Compound  Symmetry  Theory  Atomic volume [Å³ per atom]  experiment
ordered Sc0.25In0.25Al0.5N  Pm  r²SCAN  12  -
ordered PdGe0.25Si0.75  Pm  PET-OMat-S (machine-learned potential)  15  -
CSi3  R-3  PET-MAD-S 1.6 (machine-learned potential)  13  -
Na3BSe3  C2/c  r²SCAN  23  -
ordered Al0.875In0.125P0.25As0.25Sb0.5  Cm  PBEsol  26  -
Zn5CdW2N8  P1  PET-OMat-S (machine-learned potential)  13  -
SiSeS  I2_12_12_1  PBEsol  24  -
2H-LaBr2  P63/mmc  LDA  31  volume 33.71 Å³/atom (diffraction)
Ge  Ia-3  r²SCAN  21  Ge (Fd-3m): volume 22.64 Å³/atom (298 K, diffraction)
ordered ZnS0.25Se0.5Te0.25  P3m1  PBE  24  -
hcp elemental lithium  -  PET-OMat-S (machine-learned potential)  20  volume 21.34 Å³/atom (78 K, diffraction)
hexagonal antiperovskite BiBa3N  -  PBEsol  33  -
CuAlAsI  R3m  PBE+D3(BJ)  23  -
Sc2TaNbO8  P2  PBE  12  -
ordered Ga0.375Al0.625Sb0.375As0.625  Cm  r²SCAN  25  -
Cu3Au-type PdAu3  -  WC  17  -
InBi  F-43m  PET-OMat-S (machine-learned potential)  40  InBi (P4/nmm): volume 29.88 Å³/atom (diffraction)
Fe2PtCo  Pmmm  PBEsol  12  -
rock salt yttrium(III) nitride  -  WC  14  volume 14.50 Å³/atom (diffraction)
β-trigermanium tetranitride  -  PBEsol  12  -
cadmium metagermanate  R-3c  PET-OMAD-S (machine-learned potential)  10  CdGeO3 (C2/c): volume 13.41 Å³/atom (diffraction)
ordered Zr0.75Ti0.25Se2  Pmm2  PET-OMat-S+D3(BJ) (machine-learned potential)  25  -
CoNiGeSi  P21  PBE  12  -
Pt3Se4Te2  P3m1  PBE+D3(BJ)  21  -